With PBE, we obtain for rock salt tantalum carbide (Fm-3m, #225) a density of states within about 0.2 eV of the Fermi energy of 0.313 states/eV per atom and a ⟨vF⟩ of 9.635 10⁵ m/s. With r2SCAN, we obtain for triclinic Li2Mn3O6 (P-1, #2) a largest local magnetic moment (spin contribution) of 3.690 μB. Calculations on CrNbS2O10 (P4) (+1% uniaxial strain along [100]) with SevenNet-0 (machine-learned potential) (remark: doubtful: the cells may differ in a second way, such as a distortion that only some of them made, so their differences needn't come from the stated change) yield a ΔE vs. the undeformed cell of 2.698 meV atom⁻¹ and a σ (uniaxial, tension positive) of 0.366 GPa. Calculations on orthorhombic HfZrSi2O8 (Cmm2, #35) with PBE yield a formation energy per atom of -2.8 eV per atom. With PBEsol, we obtain for trigonal SnSi4C5 (P3m1, #156) (ε_[1-100] = +3%, uniaxial) an a of 3.241 angstrom, a length of lattice vector c of 13.03 angstrom, a volumetric mass density of 4.153 g/cm^3, a mean nearest-neighbour (NN) spacing of 1.906 angstrom, a smallest first-neighbour distance of silicon of 1.848 angstrom and a longest Si bond length in the first coordination shell of 1.972 angstrom. With r2SCAN, we obtain for orthorhombic KAlRu2O6 (Imm2, #44) (remark: doubtful: the average over energy may be far from the value at the Fermi level itself, and can even change the other way) a density of states within about 0.2 eV of the Fermi energy of 0.577 states/eV per atom. With r2SCAN, we obtain for a sheet of NbWS2Te2 (+0.5% biaxial strain in its plane) a density of states within about 0.2 eV of the Fermi energy of 0.548 states/eV per atom. With MACE-MPA-0 (machine-learned potential), we obtain for ScBiFe2O6 (R3) a lowest ω_opt(Γ) (< 0 if imaginary) of 110.9 cm⁻¹. With PBE+D3(BJ), we obtain for alpha-tin monoxide (under biaxial strain of -1.6% in the (001) plane) an a of 3.776 angstrom, a length of lattice vector c of 4.795 angstrom, a volumetric mass density of 6.542 g/cm^3, a mean nearest-neighbour (NN) spacing of 2.228 angstrom, a smallest first-neighbour distance of oxygen of 2.228 angstrom and a longest O bond length in the first coordination shell of 2.228 angstrom. In the lab, unstrained SnO (litharge type (B10), P4/nmm) shows a = 3.793 Å. In the lab, unstrained SnO (tetragonal, P4/nmm) shows a density of 6.446 g/cm³ (273 K). Calculations on CuIn2Se3Br (P1) with PBE yield a CBM effective mass of 0.16 m₀. With PBE+D3(BJ), we obtain for trigonal SnMoS3Te (P3m1, #156) a volumetric mass density of 5.723 g/cm^3, a mean nearest-neighbour (NN) spacing of 2.609 angstrom, an a of 3.305 angstrom, a length of lattice vector c of 13.45 angstrom and a Sn-site bond length averaged over the 3 nearest neighbours of 2.518 angstrom. With PBEsol, we obtain for tetragonal BaCaRu2O6 (I-42m, #121) a net magnetization of 0.4 μB/atom. Calculations on beta-tin with PBEsol yield a density of states within about 0.2 eV of the Fermi energy of 0.467 states/eV per atom and a ⟨vF⟩ of 12.93 10⁵ m/s. With PET-OMat-S (machine-learned potential), we obtain for hexagonal InGa2As3 (P6_3mc, #186) a bulk modulus B of 54 GPa. With PBE, we obtain for rhombohedral Sc5In2N7 (R-3m, #166) an a of 3.238 angstrom, a length of lattice vector c of 55.30 angstrom, a volumetric mass density of 5.481 g/cm^3 and a mean nearest-neighbour (NN) spacing of 2.279 angstrom. With rev-vdW-DF2, we obtain for SnSiC2 (P-6m2) (on the lattice of GeSiC2) a computed lowest direct bandgap of 1.071 eV. Calculations on hexagonal K3VGe2O7 (P6_3/mmc, #194) with PBE+U yield a formation energy per atom of -2.2 eV per atom. Calculations on orthorhombic Ti3VSi8 (Amm2, #38) with PBE yield a density of states within about 0.4 eV of the Fermi energy of 0.381 states/eV per atom. With PBE, we obtain for LaAlSi (I41md) (+1% biaxial strain in the (001) plane) a lowest ω_opt(Γ) (< 0 if imaginary) of 105.8 cm⁻¹. Calculations on trigonal Tl2Ga2Se3Te (P3m1, #156) with PBEsol+D3 (remark: doubtful: it includes the strain energy of another functional's geometry) yield a formation energy per atom of -0.3 eV per atom. With PET-OMat-S (machine-learned potential), we obtain for rhombohedral Li2GeTeO6 (R3, #146) (under biaxial strain of +2% in the (0001) plane) a ΔE vs. the undeformed cell of 6.343 meV atom⁻¹ and a half-trace of the in-plane stress tensor (compression negative) of 5.056 GPa. Calculations on a sheet of PtTe2 with HSE06 yield an E_vac − E_CBM of 4.0 eV. Calculations on CsCl-type ruthenium aluminide (under biaxial strain of -2.4% in the (001) plane) with MACE-MPA-0 (machine-learned potential) (remark: without LO-TO splitting) yield a maximum zone-center phonon frequency (no LO-TO splitting) of 318 cm⁻¹. With PBE, we obtain for tetragonal tantalum dioxyfluoride (P4/mmm, #123) (ε_[001] = -3.6%, uniaxial) (remark: without LO-TO splitting) a maximum zone-center phonon frequency (no LO-TO splitting) of 603 cm⁻¹. With PBE, we obtain for monoclinic In3Al2As5 (Cm, #8) (under biaxial strain of -1.5% in the (100) plane) a ΔE vs. the undeformed cell of 4.310 meV atom⁻¹ and a half-trace of the in-plane stress tensor (compression negative) of -1.719 GPa. Calculations on cubic rhodium (Fm-3m, #225) with PBE yield a density of states within about 0.2 eV of the Fermi energy of 1.371 states/eV per atom, a ⟨vF⟩ of 5.839 10⁵ m/s, a Hill shear modulus of 153.8 GPa, an aggregate Young's modulus Y (VRH) of 385.1 GPa, a c11 of 413.0 GPa and a c12 of 181.8 GPa. Experimentally, Rh (Fm-3m) has a shear modulus of 149.9 GPa, a Young's modulus of 378 GPa (fcc, 293 K, dynamic), a C11 of 412.6 GPa (single crystal, 300 K) and a C12 of 194 GPa (single crystal). Calculations on tetragonal cobalt distannide (I4/mcm, #140) (under biaxial strain of -1.5% in the (001) plane) with PBEsol yield a density of states within about 0.2 eV of the Fermi energy of 0.492 states/eV per atom, a ΔE vs. the undeformed cell of 6.591 meV atom⁻¹ and a half-trace of the in-plane stress tensor (compression negative) of -3.920 GPa. With PBEsol, we obtain for calcite-type scandium borate (strained +3.6% in shear between [0001] and [1-100]) a mean nearest-neighbour (NN) spacing of 1.527 angstrom, a smallest first-neighbour distance of oxygen of 1.384 angstrom and a longest O bond length in the first coordination shell of 1.384 angstrom. Calculations on trigonal Mo3ReS5Se3 (P3m1, #156) (ε_[11-20] = -1.2%, uniaxial) with optB88-vdW yield a density of states within about 0.4 eV of the Fermi energy of 0.266 states/eV per atom. With optB88-vdW, we obtain for Hf3Zr2N5 (C2/m) (-2.4% uniaxial strain along [001], other dimensions held) (remark: doubtful: it includes the strain energy of another functional's geometry) a ΔE vs. the undeformed cell of 17.26 meV atom⁻¹. Calculations on Si3C2Ge (P3m1) (at 15 GPa) with GFN1-xTB (tight binding) yield an average volume per atom of 13 Å³ per atom. With SevenNet-0 (machine-learned potential), we obtain for wurtzite aluminum antimonide (wurtzite input cell) an average volume per atom of 30 Å³ per atom. When AlSb (F-43m) is measured, the volume is 28.86 Å³/atom (diffraction).